crystal  symmetry  case  measured  method  remark  result
Ca₂InTaO₆  R3  -  -  r2SCAN  -  crystal density 6.12 g/cc; decomposition energy (negative if stable) 22 meV per atom; cohesive energy per atom 6.12 eV per atom
GaAsO₄  Cmmm  -  GaAsO4 (P3121): volume 13.61 Å³/atom (173 K, diffraction)  r2SCANh  -  mean atomic volume 9 Å^3/atom
SmAgIn₂  I4/mmm  -  -  r2SCAN  -  crystal density 8.57 g/cc; decomposition energy (negative if stable) 8 meV per atom; density of states at the Fermi energy 0.33 per eV per atom
BaDy₂O₄  Pnma  -  -  PBE0  4f levels left out  calculated direct gap Eg^dir 5.51 eV
Mn2AlC  P63/mmc  -  -  r2SCAN  -  highest magnetic moment on any atom 2.34 μ_B; μ_0M_s 0.00 T; magnitude of the spin polarization at the Fermi level 0.00 %; energy by which FM order is favored over the best competing order -31 meV per magnetic atom
Mg₆TiO₈  Fm3̄m  temperature: 300, mass of: Mg, mass: 87.6  -  Boltzmann equation in r2SCAN, with Mg's mass set to 87.6  -  κl,avg (300 K, BTE, r2SCAN, mass of one element modified) 8.62 W/m-K; lattice thermal conductivity along the most conductive direction at 300 K (BTE, r2SCAN, atomic mass of one element changed) 8.62 W/m-K; minimum over directions of the lattice thermal conductivity κl at 300 K from r2SCAN Boltzmann transport with mass substitution on one element 8.62 W/m-K; r2SCAN-BTE phonon thermal conductivity anisotropy factor (highest/lowest direction) at 300 K after changing the atomic mass of one element 1.00; κ_lat (avg., isotopically pure, 300 K, r2SCAN-BTE, mass of one element modified) 8.95 W/m-K; mean phonon Γ/ω at 300 K (r2SCAN BTE, atomic mass of one species altered) 2.28 %
bunsenite (NiO)  -  start: HSE06  -  spin-polarised G₀W₀@HSE06 (with r2SCAN+U's spin-orbit coupling added)  -  QP band gap Eg (G0W0/HSE06, with SOC) 5.00 eV; conduction band edge spin splitting (HSE06+G0W0 with SOC) 0.00 eV; E(lowest empty d) − E_CBM (G₀W₀/HSE06 + SOC) 0.54 eV
(NO2)PtF6  Cmmm  (100) surface  -  r2SCAN+rVV10  -  surface energy per unit area 0.3 J/m2